DFT results

formula & space group & case & theory & remark & result & experiment \\
\hline
Y2Cu2Pb & Cmmm & - & RPBE & −1.69 eV and −1.88 eV on other faces & adsorption energy of OH by RPBE -1.60 eV & - \\
RbAu$_{3}$Se$_{2}$ & P-3m1, no. 164 & - & r2SCAN+rVV10 & - & binding energy of a hydrogen-like donor 55.7 meV; orbital radius of a hydrogen-like donor 14.3 Å; static permittivity that screens a point charge 9.3 & - \\
MgCoGe$_{2}$O$_{6}$ & C2/c, no. 15 & He at an interstitial site & r2SCAN & - & binding energy of one added He atom -1.45 eV; volume that one added He atom takes up 3.8 Å³; change of the cell's net moment with one He atom added 0.00 μB & - \\
NaLi$_{2}$MnO$_{4}$ & Pmn2$_{1}$, no. 31 & - & r2SCAN+U & - & density 2.86 g/cm³; energy above competing phases 46 meV/atom & - \\
ZrNb$_{2}$SiC & Cmcm, no. 63 & - & r2SCAN & - & density 6.93 g/cm³; energy above competing phases 51 meV/atom; cohesive energy 6.93 eV/atom; states at Fermi level 0.37 per eV per atom & - \\
TaRu$_{7}$ & P-6m2, no. 187 & temperature: 1600 & PET-MAD & - & difference between the largest and the smallest expansion along the cell's axes, from 300 K to 1600 K, in dynamics under a universal potential 2.0 10⁻⁶/K & - \\
Hf$_{4}$GaC$_{3}$ & P6$_{3}$/mmc, no. 194 & - & r2SCAN & - & bulk modulus 184 GPa & - \\
BaSn$_{2}$P$_{2}$ & R-3m, no. 166 & - & HSE06 & - & theoretical least direct gap 0.18 eV; theoretical band gap with spin-orbit coupling 0.16 eV & - \\
VCu2 & Cmme & - & r2SCAN & - & theoretical band gap 0.00 eV & - \\
HfTi4N6 & Cmcm & dilute B solute & r2SCAN & - & heat of solution of B on N's site 3.08 eV; heat of solution of B on N's site at saturation 5.84 eV; change of volume by one atom of B on N's site 3.4 Å³ & - \\
Sc$_{2}$Cu$_{5}$Ga$_{3}$ & Cmc2$_{1}$, no. 36 & - & r2SCAN & - & volume 14.6 Å³ per atom & - \\
NASICON-type PbTi$_{4}$(PO$_{4}$)$_{6}$ & - & - & an optimally tuned hybrid (PBE-based) & - & tuned share of exact exchange at short range 30.2 %; spread of the Wannier function that it's tuned on 1.67 Å² & - \\
ZnSnP$_{4}$O$_{12}$ & C2/c, no. 15 & - & r2SCAN & - & density 3.38 g/cm³; energy above competing phases 82 meV/atom; cohesive energy 5.01 eV/atom & - \\
Co$_{8}$Rh$_{15}$WS$_{32}$ & R-3m, no. 166 & - & HSE06 & - & theoretical band gap 0.55 eV & - \\
Ta$_{5}$VC$_{6}$ & C2/m, no. 12 & - & PBEsol & - & volume 10.6 Å³ per atom & - \\
Ag$_{3}$SnAs$_{7}$ & P2$_{1}$/m, no. 11 & - & HSE06 & - & theoretical least direct gap 0.68 eV & - \\
Ba2MnO3 & C2/c & - & HSE06 & - & volume 17.8 Å³ per atom & Ba2MnO3 (Cc): volume 17.88 Å³/atom (diffraction) \\
Ti$_{2}$Ni$_{3}$Zn & P-3m1, no. 164 & - & r2SCAN & the magnetic order is undecided & net magnetic moment 0.00 μB per atom & - \\
(100) Ca$_{2}$GeO$_{4}$ surface & Fd-3m, no. 227 & - & r2SCAN+rVV10 & - & semilocal electron affinity 3.72 eV; semilocal ionisation energy 6.67 eV & - \\
AgInTeSe & I2$_{1}$2$_{1}$2$_{1}$, no. 24 & - & HSE06 & - & theoretical band gap 0.92 eV & - \\
Ba$_{3}$(BO$_{3}$)As & P6$_{3}$/mmc, no. 194 & - & r2SCAN+rVV10 & - & volume 22.7 Å³ per atom & volume 22.50 Å³/atom (diffraction) \\
Zr3AlN & Cmcm & (130) surface & r2SCAN & - & work function 3.73 eV & - \\
Nb$_{8}$W$_{2}$Mo & C2/m, no. 12 & - & r2SCAN & - & density 10.52 g/cm³; energy above competing phases 8 meV/atom; cohesive energy 6.68 eV/atom; states at Fermi level 0.93 per eV per atom & - \\
Ce$_{2}$InO$_{2}$ & I4/mmm, no. 139 & - & r2SCAN & - & volume 21.9 Å³ per atom & - \\
ZrBi & Cmcm, no. 63 & - & r2SCAN & - & shear modulus 53 GPa; Young's modulus 132 GPa & - \\
Mn(NO$_{3}$)$_{2}$ & Pa-3, no. 205 & - & r2SCAN & - & net magnetic moment 0.00 μB per atom & - \\
Zr$_{3}$GaC & Cmcm, no. 63 & - & r2SCAN, with the LDA for the positron & - & positron lifetime in the perfect crystal 153 ps & - \\
(0001) CoSi$_{15}$N$_{32}$ surface & R-3, no. 148 & - & r2SCAN & - & surface energy 4.02 J/m² & - \\
YTa$_{3}$O$_{9}$ & P2$_{1}$/m, no. 11 & - & LDA & - & bulk modulus 153 GPa & - \\
(10-1) Sc$_{6}$Sb$_{5}$Se surface & C2/m, no. 12 & - & r2SCAN & - & surface energy 0.54 J/m² & - \\
Pd$_{3}$Tl$_{2}$Se$_{2}$ & R-3m, no. 166 & - & r2SCAN & - & density 9.88 g/cm³; energy above competing phases -18 meV/atom; cohesive energy 3.47 eV/atom; states at Fermi level 0.50 per eV per atom & - \\
LaNiO2 & P4/mmm & - & r2SCAN & - & density 7.26 g/cm³; energy above competing phases 145 meV/atom; cohesive energy 6.02 eV/atom; states at Fermi level 0.10 per eV per atom & - \\